Calculated properties

Compound & Space group & Case & Method & Result & observed \\
\hline
cubic Al$_{4}$As$_{3}$P & #215 & - & PBEsol & m$_{h}$* (harmonic average over directions) 0.257 m0; G$_{VRH}$ 40.92 GPa; Young's modulus E in the Hill approximation 104.0 GPa; maximum zone-centre phonon frequency ω$_{max}$ of the modelled cell 395.0 cm^-1; AlAs–AlP mixing energy (F$\bar{4}$3m endmembers as reference) 5.043 meV atom⁻¹; Voigt-Reuss-Hill Poisson ratio ν$_{VRH}$ 0.271 & - \\
BAlP2 & P-4m2 & - & GW (G0W0 from PBE) & theoretical band-gap energy 1.31 eV & - \\
zinc-blende beryllium sulfide & #216 & - & HSE06 & theoretical band-gap energy 4.06 eV & band gap 5.5 eV \\
MgCNi3 & Pm-3m & -1.2% biaxial strain in the (001) plane & PET-OMat-S (machine-learned potential) & strain energy 3.680 meV atom⁻¹; mean biaxial stress (tension positive) -4.586 GPa & - \\
MgNi2Sb & Fm-3m & - & r2SCAN+SOC & theoretical band-gap energy 0.00 eV & - \\
cubic cesium silver bismuth bromide & #225 & - & WC & G$_{VRH}$ 10.00 GPa; Young's modulus E in the Hill approximation 26.74 GPa; elastic tensor component C$_{11}$ 51.05 GPa; elastic tensor component C$_{12}$ 15.52 GPa; elastic tensor component C$_{44}$ 6.67 GPa & Young's modulus 22.6 GPa, C11 40.2 GPa (single crystal, 293 K, Brillouin light scattering), C12 19.4 GPa (single crystal, 293 K, Brillouin light scattering), C44 10.1 GPa (single crystal, 293 K, Brillouin light scattering) \\
rhombohedral InAlO$_{3}$ & #160 & - & PBEsol & elastic tensor component C$_{33}$ 322.9 GPa; elastic tensor component C$_{44}$ 104.8 GPa; Voigt-Reuss-Hill Poisson ratio ν$_{VRH}$ 0.305; v$_{L}$ (polycrystal) 7.380 km/s; shear sound speed (polycrystalline) 3.910 km/s; Debye temperature from elastic constants 587.1 K & - \\
tetragonal LiAlSi & #129 & - & PBEsol & near-Fermi-level density of states (DOS, window half-width ≈ 0.2 eV) 0.173 states/eV per atom; direction-averaged ω$_{p}$ 2.321 eV; intraband plasma energy for polarisation parallel to the basal plane 2.725 eV; product of resistivity and electron mean free path, averaged over directions 43.99 10⁻¹⁶ Ω m²; ρλ figure of merit for basal-plane transport 33.31 10⁻¹⁶ Ω m²; c-axis resistivity–mean free path product 122.5 10⁻¹⁶ Ω m² & - \\
trigonal silicon carbide & #156 & +1% uniaxial strain along [1-100] & PET-OMAD-S (machine-learned potential) & volume per atom 10.8 Å³/atom & unstrained SiC (R3m): volume 10.36 Å³/atom (diffraction) \\
rhombohedral antimony & - & -0.5% uniaxial strain along [1-100] & PBE+D3(BJ) & volume per atom 29.7 Å³/atom & unstrained Sb (R-3m): volume 29.99 Å³/atom (78 K, diffraction) \\
cubic cesium strontium chloride & - & - & PBEsol & volume per atom 35.4 Å³/atom & - \\
beta-cristobalite silica & #122 & at 8 GPa & GW (G0W0 from PBE) & theoretical direct band gap 9.886 eV & SiO2 (P42/mnm) at ambient pressure: optical gap 8.75 eV (single crystal, 290 K, optical absorption threshold) \\